Compound; Space group; System; Theory; Remark; Atomic volume [Å³ per atom]; measured
AlBNP; P-6m2; -; rev-vdW-DF2; -; 14.9; -
PtMnSb; I-4m2; -; SevenNet-l3i5 (machine-learned potential); "not the ground state; doubtful"; 20.2; PtMnSb (F-43m): volume = 19.86 Å³/atom (diffraction)
W2Mo2Se3Te5; Pm; biaxial ε∥ = -1.5%, (001) plane; PBE+D3(BJ); -; 22.6; -
Ga2NSb; P3m1; -; PBE; -; 19.9; -
MoCo3GeSi3; R3; at p = 6 GPa; LDA; -; 11.5; -
RuRhCo2; P3m1; biaxial ε∥ = +1.5%, (0001) plane; PET-OMat-S (machine-learned potential); -; 12.8; -
RhCo3Ni4Al8; P4/mmm; uniaxially strained by +1.2% along [001]; LDA; -; 11.4; -
titanium digermanide; Immm; -; r2SCAN; -; 16.0; TiGe2 (Fddd): volume = 15.97 Å³/atom (diffraction)
K2LiVS4; Fddd; biaxial ε∥ = +1%, (001) plane; LDA; -; 23.4; -
Ga2NP; P3m1; -; SevenNet-l3i5 (machine-learned potential); -; 16.3; -
SnWO5; I4mm; at p = 8 GPa; MACE-MPA-0 (machine-learned potential); -; 17.9; -
diindium pentatelluride; I4/m; -; PBEsol; -; 33.2; In2Te5 (C2/c): volume = 35.19 Å³/atom (diffraction)
ZnGaPS; R3m; -1.5% biaxial strain in the (0001) plane; SevenNet-l3i5 (machine-learned potential); -; 20.2; -
Sr5Fe2MoO10; I4/mmm; -; PBE+U; -; 14.9; -
Zn4S2SeTe; P1; -; PBE; -; 23.2; -
AgZn2InSe4; I-42m; -; PBE; -; 26.1; -
AlB2-type vanadium diboride; -; -; r²SCAN+rVV10; -; 7.8; volume = 7.82 Å³/atom (diffraction)
wurtzite CdS; P63mc; -; PBE; -; 25.9; volume = 25.12 Å³/atom (diffraction)
Hf2ZrNbO8; Amm2; biaxial ε∥ = +1%, (010) plane; PBEsol; -; 10.9; -
MnCdO4; Imma; at p = 9 GPa; PBEsol; -; 12.2; -
TiIrO4; P21/c; uniaxially strained by -1.5% along [001]; PBE; -; 10.8; -
HfSn3O8; P-42m; at p = 2 GPa; r2SCAN; -; 11.2; -
IrNi2Si6; P-3m1; -; PBE; -; 14.2; -
Cs2SnPbCl6; P4/mmm; biaxial ε∥ = +1%, (001) plane; PBEsol; -; 35.1; -